First-principles data

Q: What does HISS give for trigonal Pt9Al2Sn [P-3m1]?
A: The calculated bandgap energy is 0.00 eV.

Q: What does HISS give for rhombohedral Zn3S2Te [R3m]?
A: The calculated bandgap energy is 1.69 eV.

Task: estimate the WC result for Pt6CdAg3 [Pm] (+1.5% biaxial strain in the (010) plane).
Answer: calculated bandgap energy 0.00 eV

Task: estimate the HSE result for tetragonal ordered Cd0.8Hg0.2S [I-4].
Answer: calculated bandgap energy 1.74 eV

Task: estimate the TPSS result for CaAgMgSi2 [I-4m2].
Answer: calculated bandgap energy 0.00 eV

Q: What does HSE give for Te2SeSO8 [Cm] (+3% biaxial strain in the (010) plane, other dimensions held)?
A: The calculated bandgap energy is 4.23 eV.

Task: estimate the HSE result for monoclinic Cd3PBrI2 [Pm].
Answer: calculated bandgap energy 2.13 eV

Task: estimate the r²SCAN result for trigonal ordered Hg0.25Cd0.75S0.5Te0.5 [P3m1] (remark: doubtful: the gap is so narrow that the bands may be crossed or inverted).
Answer: calculated bandgap energy 0.11 eV

In experiments on CoSn (P6/mmm), the band gap is 0 eV (metallic, no gap).
Task: estimate the HSE result for CoSn [P63/mmc].
Answer: calculated bandgap energy 0.00 eV

Task: estimate the HSE result for orthorhombic W2Ru3Al3 [Amm2].
Answer: calculated bandgap energy 0.00 eV

Q: What does HSE give for BeCdSe2 [P-4m2] (-0.5% biaxial strain in the (001) plane)?
A: The calculated bandgap energy is 2.49 eV.

Task: estimate the mTASK result for AlBN2 [Pmc21] (+0.5% biaxial strain in the (001) plane).
Answer: calculated bandgap energy 5.75 eV

Task: estimate the LDA result for orthorhombic Ra3SrTe4 [Cmmm].
Answer: calculated bandgap energy 1.51 eV

Task: estimate the mTASK result for tetragonal GaAl2P2Sb [I-4m2] (uniaxially strained by -2.4% along [001]).
Answer: calculated bandgap energy 1.82 eV

When unstrained PbSe0.5Te0.5 (alloy, Fm-3m) is measured, the band gap is 0.3 eV (300 K, optical gap).
Q: What does HSE give for orthorhombic ordered PbSe0.5Te0.5 [Pmm2] (uniaxially strained by +2.4% along [010])?
A: The calculated bandgap energy is 0.82 eV.

Task: estimate the HSE12s result for tetragonal CaPdAlSi2 [I-4m2].
Answer: calculated bandgap energy 0.00 eV

Q: What does PBEsol+DMFT give for orthorhombic ordered MgNi2As0.5P1.5 [Amm2] (+1.8% shear deformation between [100] and [001])?
A: The calculated bandgap energy is 0.00 eV.

Task: estimate the MS2 result for orthorhombic ordered Hg0.5Mg0.5Se [Pmc2_1] (+3.6% (001) biaxial strain, out-of-plane dimension fixed).
Answer: calculated bandgap energy 0.90 eV

Measurements on unstrained PbSe (Fm-3m) find a band gap of 0.27 eV (approximate).
Task: estimate the vdW-DF2 result for rock-salt PbSe [Fm-3m] (+2.4% biaxial strain in the (110) plane).
Answer: calculated bandgap energy 0.56 eV

Q: What does MS-PBEl give for monoclinic HfZr2N [C2] (uniaxially strained by +1% along [100])?
A: The calculated bandgap energy is 0.00 eV.

Task: estimate the PBEsol+DMFT result for cubic Fe3In [Pm-3m].
Answer: calculated bandgap energy 0.00 eV

Task: estimate the HISS result for orthorhombic Zr3In [Pmmm].
Answer: calculated bandgap energy 0.00 eV

Task: estimate the HSE result for half-Heusler LaPtBi [F-43m].
Answer: calculated bandgap energy 0.00 eV

Q: What does r2SCAN+rVV10 give for cubic CaMnCr4Se8 [F-43m] (uniaxially strained by -0.5% along [111])?
A: The calculated bandgap energy is 0.89 eV.